Simulation summary

## CrCo (Pmma), (001) surface, 12.9 Å film
DFT (r2SCAN) results
surface energy: 3.19 J m⁻²

## intermetallic Zr6MoRh (100) surface (No. 139), 9.3 Å thick film
hybrid DFT (HSE06) results
remark: doubtful: it includes the strain energy of another functional's geometry
surface energy: 1.64 J m⁻²

## Ag2HgGeSe4 (100) surface (No. 121), 11.8 Å thick film
optPBE-vdW results
CBM depth below vacuum: 5.27 eV

## Ba4NiSbO8 (Cmmm), neutral O vacancy (next to 1 Sb), 28-atom cell
SOGGA11 results
calculated gap between the highest occupied and lowest unoccupied levels: 0.000 eV

## α-Li2O, Cd at the Li position (Cd_Li), 2.5% Cd doping
revM11 results
remark: doubtful
calculated max. energy gap near E_F: 6.071 eV
measured: undoped Li2O (Fm-3m): band gap = 8.0 eV

## NbWMo2Se8 (Imm2)
DFT (r2SCAN) results
remark: doubtful: the cell's symmetry or starting geometry may have kept it from a lower structure
density of states within about 0.4 eV of the Fermi energy: 0.260 states/eV per atom

## lanthanum gold gallium silicide (LaAu2GaSi) (No. 129), (100) facet, 10.8 Å thick film
PBEsol+D3(BJ) results
remark: doubtful: it includes the strain energy of another functional's geometry
surface energy: 1.81 J m⁻²

## lanthanum nickel oxide (LaNiO3) (No. 167), Te at the Ni position (Te_Ni), 7.14% Te doping
HSE12 results
density of states within about 0.4 eV of the Fermi energy: 0.058 states/eV per atom
near-E_F spin polarization: 100 %
total magnetic moment per cell: 16 μB
maximum local spin moment: 1.652 μB

## intermetallic Mg4Au3Bi (No. 166), Pt at the Au position (Pt_Au) (8-fold site), 16.7% Pt doping
AM05 results
density of states within about 0.4 eV of the Fermi energy: 0.305 states/eV per atom

## intermetallic Hf6RuAl2 (No. 189), neutral Hf vacancy (V_Hf) (13-fold site), 27-site supercell, all Δμ = 0 relative to the elemental phases
TPSS results
remark: doubtful: it includes the strain energy of another functional's geometry
formation enthalpy: 3.39 eV

## MgSiO3 post-perovskite (No. 63), Nb at the Mg position (Nb_Mg), 1/12 substitution
DFT (r2SCAN) results
total magnetic moment per cell: 1 μB
maximum local spin moment: 0.608 μB

## Pd3AuBi6Sb2 (R-3), (0001) surface, 7.9 Å film
SevenNet-0 (machine-learned potential) results
remark: doubtful: the cells may differ in a second way, such as a distortion that only some of them made, so their differences needn't come from the stated change
surface energy: 0.13 J m⁻²